At the PBE level, a (11-20)-oriented hexagonal AlNb surface (P-6m2, no. 187) (7.3 Å film) shows a mean distance to the nearest neighbour of 2.763 Å, a distance between the film's outermost nuclei of 5.639 Å and a shortest distance between two atoms of 2.709 Å. According to PBE+D3(BJ), a 2D sheet of alpha-hafnium nitride chloride (1 layer) has an electron affinity of 4.0 eV. At the LDA level, a (100)-oriented orthorhombic HfO₄Sn surface (Cmmm, no. 65) (6.8 Å film) (remark: doubtful: it includes the strain energy of another functional's geometry) shows a surface energy of 1.1 J/m2. At the optB88-vdW level, a 2D sheet of monoclinic ordered W₀.₅Mo₀.₅Te₂ (Pm, no. 6) (1 layer) (remark: doubtful: it includes the strain energy of another functional's geometry) shows a cleavage energy of 0.3 J/m2. At the r²SCAN+D3(BJ) level, a 2D sheet of monoclinic MoSeTe (C2/m, no. 12) (1 layer) shows a mean electron effective mass of 0.52 m_e. According to PBE, a 2D sheet of MoO₈V₂ has a mean electron effective mass of 0.95 m_e. At the SevenNet-0 (machine-learned potential) level, In2AlGaO6 (R3) shows a formation energy of -2.0 eV/atom. According to PET-OMat-S (machine-learned potential), rhombohedral AlAsInSb (R3m, no. 160) has a volume of 30 Å³/atom. According to PBE+D3(BJ), a 2D sheet of monoclinic S₄VW (C2/m, no. 12) (1 layer) has a formation energy of -0.9 eV/atom. According to r²SCAN+D3(BJ)-ATM, rhombohedral boron phosphide (R-3m, no. 166) has a volume of 12 Å³/atom. Experiment gives BP (F-43m) a volume of 11.68 Å³/atom (diffraction). At the SevenNet-l3i5 (machine-learned potential) level, tetragonal Ce₂O₈SiSn (I-4m2, no. 119) shows a shear modulus (Hill average) of 37.15 GPa, a Young's modulus (Hill average) of 102.2 GPa, a highest zone-centre vibration of the computed cell of 814.5 cm⁻¹ and an energy of mixing from CeSiO4 and CeSnO4 in the I41/amd structure of 22.83 meV/atom. At the HSE06 level, a neutral Ga vacancy (site 1 of 4) in Ga4Al4P5As3 (P1) (32-atom cell) (remark: doubtful: the moment doesn't fit the electron count, so bands are partly filled on this k-mesh) shows a theoretical widest gap near the Fermi level of 1.074 eV, a theoretical gap between filled and empty levels of 0.000 eV, a net spin moment of the cell of 1.499 μB and a largest spin moment on one atom of 0.264 μB.